Calculated properties

WIrCo2 (Cmcm), (001) surface, 8.3 Å film; hybrid DFT (HSE06); density of states within about 0.2 eV of the Fermi level 0.359 states/eV per atom; spin polarisation near the Fermi level 30.35 %; largest spin moment on one atom 1.978 μB
VMo4Si3 (#140), (101) face, film thickness 4.3 Å; DFT (r2SCAN); density of states within about 0.2 eV of the Fermi level 0.597 states/eV per atom
ZnSiO3 (Ibam), Cu substituting for Zn, 1 in 8; hybrid DFT (HSE06); computed gap between filled and empty levels 4.234 eV; net spin moment of the cell 1 μB; largest spin moment on one atom 0.783 μB
FePbO3 (#148), atomically thin sheet, 2-layer-thick film; TASK; electron affinity 3.91 eV
ZrIr2Cu (P4/mmm), Au substituting for Ir, 6.25% Au; r2SCAN+SOC; density of states within about 0.4 eV of the Fermi level 0.598 states/eV per atom
Au4InSn2 (#55); hybrid DFT (HSE06); computed band gap 0.00 eV
ZrTiGe (P-62m); DFT (r2SCAN); lattice constant a 7.096 Å; lattice constant c 3.742 Å; density 6.463 g/cm³; mean distance to the nearest neighbour 2.698 Å; shortest distance between two atoms 2.571 Å
Ca5Zn2Sb (#69), neutral V_Sb defect, 32 atoms per supercell; DFT (r2SCAN); mean outward shift of the defect site's first shell of neighbours 0.051 Å; largest shift of a host atom 0.229 Å
A15 Mo3Ge (Pm-3n), Zn substituting for Ge, 1 in 8; DFT (PBEsol); density of states within about 0.4 eV of the Fermi level 0.493 states/eV per atom
Y9Al3S2O (#164); vdW-DF2 (remark: doubtful: the cell and its end members may not have kept one structure); energy of mixing from Y3AlO and Y3AlS in the Pm-3m structure 4.192 meV/atom
LaPtGe3 (#107), (100) face, film thickness 4.5 Å; r2SCAN+SOC; surface energy 0.85 J/m²
Ga2Te5 (digallium pentatelluride) (#87), Cu_Te defect (4-fold site), 1 in every 20 substituted; DD-r2SCANH; computed widest gap near the Fermi level 0.535 eV; computed gap between filled and empty levels 0.535 eV; net spin moment of the cell 1 μB; largest spin moment on one atom 0.251 μB [experiment: Ga2Te5 (I4/m): smallest direct gap 1.36 eV (film, optical absorption corrected for scattering)]